We ran r²SCAN on W3NiP4 [R3m] and found that its formation energy per atom is -0.3 eV atom⁻¹.

We ran r²SCAN on Ag3BO3-II [R-3c] and found that its formation energy per atom is -1.0 eV atom⁻¹.

When KScSeS [R-3m] is calculated with r2SCAN+rVV10, the formation energy per atom is -2.0 eV atom⁻¹.

When Sr2AsCl [C2/c] is calculated with r²SCAN, the formation energy per atom is -2.0 eV atom⁻¹.

When Cs2TlI3 [P-3m1] is calculated with r²SCAN, the formation energy per atom is -1.4 eV atom⁻¹.

When K3Nb(O2)4 [I-42m] is calculated with r²SCAN, the formation energy per atom is -1.5 eV atom⁻¹.

When NbNi3 [Pmmn] is calculated with r²SCAN, the formation energy per atom is -0.3 eV atom⁻¹. When NbNi3 (Pmmn) is measured, the formation enthalpy is -127.2 kJ/mol (powder, calorimetry).

We ran r²SCAN on Ra2IrH4 [Immm] and found that its formation energy per atom is -0.5 eV atom⁻¹.

We ran r²SCAN on Tl3Se4 [Fd-3m] and found that its formation energy per atom is -0.2 eV atom⁻¹.

When MgBiPo [R-3m] is calculated with r2SCAN+rVV10, the formation energy per atom is -0.4 eV atom⁻¹.

We ran r²SCAN on AcInSb2 [Cmcm] and found that its formation energy per atom is -0.8 eV atom⁻¹.

We ran r2SCAN+D4 on ThTe2I2 [C2/m] and found that its formation energy per atom is -1.2 eV atom⁻¹.